Simulation summary

According to PBEsol, cadmium gallate (CdGa2O4) in I-4 has a Voigt–Reuss–Hill shear modulus of 26.53 GPa, a polycrystalline Young's modulus (Hill) of 71.65 GPa, an elastic modulus C11 of 114.1 GPa, an elastic modulus C12 of 81.57 GPa and an elastic modulus C13 of 69.81 GPa.
At the EAM (force field) level, AgNiAl2 in P-6m2 (remark: doubtful: it relaxed to a cell whose proportions differ from the given one's by over 8%) shows a Voigt–Reuss–Hill shear modulus of 32.34 GPa, a polycrystalline Young's modulus (Hill) of 87.84 GPa, an elastic modulus C11 of 163.6 GPa, an elastic modulus C12 of 92.37 GPa, an elastic modulus C13 of 69.73 GPa and an elastic modulus C33 of 144.1 GPa.
At the PBE level, Sc3AlGe in Pm-3m shows a Voigt–Reuss–Hill shear modulus of 38.11 GPa, a polycrystalline Young's modulus (Hill) of 94.55 GPa, an elastic modulus C11 of 168.7 GPa, an elastic modulus C12 of 6.68 GPa, an elastic modulus C44 of 21.76 GPa and a polycrystalline Poisson's ratio ν (Hill average) of 0.240.
According to PBE, MgZnTe2 in P3m1 has a Voigt–Reuss–Hill shear modulus of 15.59 GPa, a polycrystalline Young's modulus (Hill) of 41.09 GPa, an elastic modulus C11 of 59.76 GPa, an elastic modulus C12 of 27.89 GPa and an elastic modulus C13 of 22.90 GPa.
At the PET-OMat-S (machine-learned potential) level, Al5Sb4Bi in R3m shows a Voigt–Reuss–Hill shear modulus of 27.00 GPa, a polycrystalline Young's modulus (Hill) of 67.80 GPa, a polycrystalline Poisson's ratio ν (Hill average) of 0.256, a polycrystalline longitudinal sound velocity of 4.287 km s⁻¹, an isotropic aggregate VS of 2.457 km s⁻¹ and an elastic Debye temperature θD of 259.1 K.
According to EAM (force field), Fe7Pt in Im-3m has a Voigt–Reuss–Hill shear modulus of 87.79 GPa, a polycrystalline Young's modulus (Hill) of 230.6 GPa, an elastic modulus C11 of 272.8 GPa, an elastic modulus C12 of 172.7 GPa, an elastic modulus C44 of 127.9 GPa and a polycrystalline Poisson's ratio ν (Hill average) of 0.314.
At the PET-OMat-S (machine-learned potential) level, TiIr2NiSi4 in Pm shows a Voigt–Reuss–Hill shear modulus of 19.24 GPa, a polycrystalline Young's modulus (Hill) of 55.14 GPa, a polycrystalline Poisson's ratio ν (Hill average) of 0.433, a polycrystalline longitudinal sound velocity of 4.283 km s⁻¹, an isotropic aggregate VS of 1.473 km s⁻¹ and an elastic Debye temperature θD of 206.3 K.
At the SevenNet-l3i5 (machine-learned potential) level, In2Ga3N5 in C2 shows a Voigt–Reuss–Hill shear modulus of 69.39 GPa, a polycrystalline Young's modulus (Hill) of 180.7 GPa, a polycrystalline Poisson's ratio ν (Hill average) of 0.302, an empirical-model Hv of 10.48 GPa, a polycrystalline longitudinal sound velocity of 6.226 km s⁻¹ and an isotropic aggregate VS of 3.314 km s⁻¹.
According to MACE-MPA-0 (machine-learned potential), MgCdZnO3 in P3m1 has a Voigt–Reuss–Hill shear modulus of 27.38 GPa, a polycrystalline Young's modulus (Hill) of 75.53 GPa, an elastic modulus C11 of 142.6 GPa, an elastic modulus C12 of 79.53 GPa, an elastic modulus C13 of 82.20 GPa and an elastic modulus C33 of 168.5 GPa.
At the PET-MAD-S 1.6 (machine-learned potential) level, InSb3Se2Te4 in Cm shows a Voigt–Reuss–Hill shear modulus of 13.80 GPa and a polycrystalline Young's modulus (Hill) of 34.85 GPa.
According to MACE-MPA-0 (machine-learned potential), SrNbO2S in P4/mmm has a Voigt–Reuss–Hill shear modulus of 51.99 GPa, a polycrystalline Young's modulus (Hill) of 136.3 GPa, an elastic modulus C11 of 280.3 GPa, an elastic modulus C12 of 103.8 GPa, an elastic modulus C13 of 47.11 GPa and an elastic modulus C33 of 172.8 GPa.
At the SevenNet-l3i5 (machine-learned potential) level, PdPtGaAl in P4mm (remark: doubtful: it relaxed to a cell whose proportions differ from the given one's by over 8%) shows a Voigt–Reuss–Hill shear modulus of 12.92 GPa, a polycrystalline Young's modulus (Hill) of 37.60 GPa, an elastic modulus C11 of 150.0 GPa, an elastic modulus C12 of 141.4 GPa, an elastic modulus C13 of 127.7 GPa and an elastic modulus C33 of 158.0 GPa.
At the MACE-MPA-0+D3(BJ) (machine-learned potential) level, Sc5GaN6 in P3m1 (using the In5GaN6 cell parameters) shows a Voigt–Reuss–Hill shear modulus of 46.37 GPa, a polycrystalline Young's modulus (Hill) of 118.2 GPa, an elastic modulus C11 of 164.2 GPa, an elastic modulus C12 of 64.19 GPa, an elastic modulus C13 of 54.71 GPa and an elastic modulus C33 of 120.3 GPa.
According to PET-OMat-S (machine-learned potential), MnZnSe2 in C2/m has a Voigt–Reuss–Hill shear modulus of 13.08 GPa, a polycrystalline Young's modulus (Hill) of 36.78 GPa, a polycrystalline Poisson's ratio ν (Hill average) of 0.406, a polycrystalline longitudinal sound velocity of 3.763 km s⁻¹, an isotropic aggregate VS of 1.500 km s⁻¹ and an elastic Debye temperature θD of 186.8 K.
According to LDA, hafnium silicate (HfSiO4) in Cmmm has a Voigt–Reuss–Hill shear modulus of 143.1 GPa, a polycrystalline Young's modulus (Hill) of 365.6 GPa, a polycrystalline Poisson's ratio ν (Hill average) of 0.278, a polycrystalline longitudinal sound velocity of 7.845 km s⁻¹ and an isotropic aggregate VS of 4.351 km s⁻¹. In experiments on HfSiO4 (I41/amd), the Young's modulus is 297 GPa (powder, nanoindentation).
At the SevenNet-0 (machine-learned potential) level, CsKH6HfO6 in R3 shows a Voigt–Reuss–Hill shear modulus of 8.38 GPa, a polycrystalline Young's modulus (Hill) of 22.95 GPa, an elastic modulus C11 of 40.34 GPa, an elastic modulus C12 of 16.25 GPa, an elastic modulus C13 of 29.27 GPa and an elastic modulus C33 of 41.85 GPa.
At the PBEsol level, fluorite-type strontium chloride shows a Voigt–Reuss–Hill shear modulus of 14.86 GPa, a polycrystalline Young's modulus (Hill) of 39.46 GPa, an elastic modulus C11 of 72.73 GPa, an elastic modulus C12 of 20.82 GPa and an elastic modulus C44 of 10.05 GPa. Experiment gives it a shear modulus of 14.41 GPa (fluorite, single crystal, 298 K, isotropic Hill average from single-crystal elastic constants, Brillouin scattering), a C11 of 68 GPa (fluorite, single crystal, 300 K, ultrasonic), a C12 of 17.3 GPa (195 K, ultrasonic pulse echo) and a C44 of 9.45 GPa (fluorite, single crystal, 300 K, ultrasonic).
At the PET-OMat-S+D3(BJ) (machine-learned potential) level, ScSb3SeTe5 in Pm shows a Voigt–Reuss–Hill shear modulus of 18.63 GPa, a polycrystalline Young's modulus (Hill) of 47.28 GPa and a polycrystalline Poisson's ratio ν (Hill average) of 0.269.
At the LDA level, YSc2AlN4 in P4/mmm (remark: doubtful) shows a Voigt–Reuss–Hill shear modulus of 149.0 GPa, a polycrystalline Young's modulus (Hill) of 359.9 GPa, an elastic modulus C11 of 392.1 GPa, an elastic modulus C12 of 89.71 GPa, an elastic modulus C13 of 114.0 GPa and an elastic modulus C33 of 430.1 GPa.
At the MACE-MPA-0 (machine-learned potential) level, L12 AlPt3 shows a Voigt–Reuss–Hill shear modulus of 86.42 GPa, a polycrystalline Young's modulus (Hill) of 230.8 GPa, an elastic modulus C11 of 308.3 GPa, an elastic modulus C12 of 196.2 GPa, an elastic modulus C44 of 115.5 GPa and a polycrystalline Poisson's ratio ν (Hill average) of 0.335.
According to Stillinger-Weber (force field), Hg3Cd3SeTe5 in P3m1 has a Voigt–Reuss–Hill shear modulus of 18.14 GPa, a polycrystalline Young's modulus (Hill) of 47.86 GPa, an elastic modulus C11 of 69.67 GPa, an elastic modulus C12 of 32.73 GPa, an elastic modulus C13 of 29.75 GPa and an elastic modulus C33 of 73.22 GPa.
According to PET-OMat-S (machine-learned potential), LiPt6Pd in P4/mmm has a Voigt–Reuss–Hill shear modulus of 76.61 GPa, a polycrystalline Young's modulus (Hill) of 204.0 GPa, an elastic modulus C11 of 274.1 GPa, an elastic modulus C12 of 174.2 GPa, an elastic modulus C13 of 161.2 GPa and an elastic modulus C33 of 274.4 GPa.
At the PET-OMat-S (machine-learned potential) level, ZrZn3 in Pm-3m shows a Voigt–Reuss–Hill shear modulus of 37.62 GPa, a polycrystalline Young's modulus (Hill) of 99.37 GPa, an elastic modulus C11 of 112.7 GPa, an elastic modulus C12 of 82.22 GPa, an elastic modulus C44 of 67.78 GPa and a polycrystalline Poisson's ratio ν (Hill average) of 0.321.
According to PBEsol, cubic barium stannate (relaxed from Pm-3m) has a Voigt–Reuss–Hill shear modulus of 96.65 GPa, a polycrystalline Young's modulus (Hill) of 238.6 GPa, an elastic modulus C11 of 283.2 GPa, an elastic modulus C12 of 82.70 GPa and an elastic modulus C44 of 94.33 GPa. Experiment gives it a shear modulus of 99.9 GPa (ceramic, 298 K, 95% dense) and a Young's modulus of 244 GPa (cubic, ceramic).
According to optB88-vdW, La2WS6 in R-3 has a Voigt–Reuss–Hill shear modulus of 25.32 GPa, a polycrystalline Young's modulus (Hill) of 66.72 GPa, an elastic modulus C11 of 90.57 GPa, an elastic modulus C12 of 44.35 GPa, an elastic modulus C13 of 46.57 GPa and an elastic modulus C33 of 92.84 GPa.
At the GFN1-xTB (tight binding) level, wurtzite SiGe shows a Voigt–Reuss–Hill shear modulus of 38.13 GPa, a polycrystalline Young's modulus (Hill) of 97.93 GPa, an energy per atom referenced to the R3 structure of -119.1 meV/atom, a polycrystalline Poisson's ratio ν (Hill average) of 0.284 and an empirical-model Hv of 5.757 GPa.
According to MACE-MPA-0 (machine-learned potential), MgBi2TiO6 in R-3 has a Voigt–Reuss–Hill shear modulus of 61.35 GPa, a polycrystalline Young's modulus (Hill) of 152.7 GPa, an elastic modulus C11 of 200.9 GPa, an elastic modulus C12 of 75.99 GPa, an elastic modulus C13 of 40.15 GPa and an elastic modulus C33 of 185.6 GPa.
According to MACE-MPA-0 (machine-learned potential), Ni5Au7AgIn3 in Amm2 has a Voigt–Reuss–Hill shear modulus of 15.82 GPa and a polycrystalline Young's modulus (Hill) of 45.39 GPa.
At the PBE+D3(BJ) level, hafnium diselenide (HfSe2) in P63mc shows a Voigt–Reuss–Hill shear modulus of 21.98 GPa, a polycrystalline Young's modulus (Hill) of 54.74 GPa, an elastic modulus C11 of 117.8 GPa, an elastic modulus C12 of 24.66 GPa and an elastic modulus C13 of 9.49 GPa.
At the PET-MAD-S 1.6 (machine-learned potential) level, NbN in Fm-3m shows a Voigt–Reuss–Hill shear modulus of 74.43 GPa, a polycrystalline Young's modulus (Hill) of 203.2 GPa, an elastic modulus C11 of 560.6 GPa, an elastic modulus C12 of 96.44 GPa and an elastic modulus C44 of 26.06 GPa. As measured, it has a shear modulus of 165 GPa (Voigt average of elastic constants measured by neutron scattering), a Young's modulus of 400 GPa (sound velocity), a C11 of 608 GPa (295 K, neutron scattering), a C12 of 134 GPa (295 K, neutron scattering) and a C44 of 117 GPa (295 K, neutron scattering).
At the PET-OMat-S (machine-learned potential) level, AgCuNiSn in Pmm2 shows a Voigt–Reuss–Hill shear modulus of 21.67 GPa, a polycrystalline Young's modulus (Hill) of 60.96 GPa, a polycrystalline Poisson's ratio ν (Hill average) of 0.406, a polycrystalline longitudinal sound velocity of 3.832 km s⁻¹, an isotropic aggregate VS of 1.522 km s⁻¹ and an elastic Debye temperature θD of 206.0 K.
At the rigid-ion Morse (force field) level, GeZr2O6 in C222 shows a Voigt–Reuss–Hill shear modulus of 7.88 GPa, a polycrystalline Young's modulus (Hill) of 22.94 GPa, a polycrystalline Poisson's ratio ν (Hill average) of 0.456, a polycrystalline longitudinal sound velocity of 5.968 km s⁻¹, an isotropic aggregate VS of 1.702 km s⁻¹ and an elastic Debye temperature θD of 200.8 K.